Simulation summary

DFT-r2SCAN gives NaHf<sub>3</sub>N<sub>4</sub> in P6<sub>3</sub>/mmc, #194 a current spin polarization (I<sub>maj</sub> − I<sub>min</sub>)/(I<sub>maj</sub> + I<sub>min</sub>) of 0.00 %, a minimum plasma frequency over all directions of 0.75 eV, a plasma frequency maximized over polarization directions of 4.07 eV, a bulk resistivity times mean free path, ρ<sub>0λ</sub> of 26.1 10⁻¹⁶ Ω m², a resistivity times electron mean free path along the axis where the product is smallest of 17.7 10⁻¹⁶ Ω m² and a product of bulk resistivity and mean free path along the least favourable axis of 519.7 10⁻¹⁶ Ω m². DFT-PBEsol gives Co<sub>2</sub>Ni<sub>3</sub> in I4/mmm, #139 a formation enthalpy of -0.01 eV atom⁻¹. an optimally tuned hybrid with spin-orbit coupling predicts that alpha-tin monoselenide has a calculated band gap E<sub>g</sub> of 1.02 eV. Experimentally, it has a band gap of 0.9 eV (orthorhombic GeS type). DFT-r2SCAN gives platinum manganese in P4/mmm, #123 a D<sub>calc</sub> of 14.11 g/cm3, an energy relative to competing phases of -173 meV/atom, a cohesive energy (E<sub>coh</sub>) of 5.21 eV atom⁻¹ and a DOS at E<sub>F</sub> of 0.09 per eV per atom. DFT-r2SCAN predicts that Ca<sub>3</sub>Pt<sub>3</sub>Al in Cmcm, #63 has an average volume per atom of 21.9 Å³/atom. r²SCAN+rVV10 gives Zr2Nb2C3 in R-3m an average volume per atom of 13.5 Å³/atom. DFT-r2SCAN gives Ti<sub>4</sub>SiC<sub>2</sub> in Cmcm, #63 (wavelength: 633, thickness: 10) a CIE 1976 colour parameter b* of 3, a metric chroma (C*) of 3, an integrated solar absorptance A<sub>sol</sub> of an optically flat surface of 46 %, a luminous transmittance in daylight (10 nm film) of 28 %, a spectral width of the hyperbolic region of 0.00 eV and a variation of reflectance R with polarisation at 633 nm of 9 points. r²SCAN+rVV10 gives Ba<sub>2</sub>GeSe<sub>2</sub>S<sub>2</sub> in Ama2, #40 a net spin moment of 0.00 μB/atom. DFT-r2SCAN predicts that ScSbTe<sub>3</sub> in Pnma, #62 has a calculated E<sub>P</sub> at the smallest direct gap of 0.32 eV. DFT-HSE06 predicts that dysprosium oxytelluride in I4/mmm, #139 (remark: 4f levels left out) has a calculated band gap E<sub>g</sub> of 1.67 eV. DFT-r2SCAN gives HoCoSi<sub>2</sub> in Cmcm, #63 a shear modulus μ of 66 GPa and a modulus of elasticity of 171 GPa. r²SCAN's bands with HSE06's correction to the gap (with spin-orbit coupling) gives BaHoAgSe<sub>3</sub> in Cmcm, #63 (temperature: 300, carriers: holes, doping: 19) (remark: 4f levels left out) a calculated energy gap including spin-orbit interaction of 1.93 eV.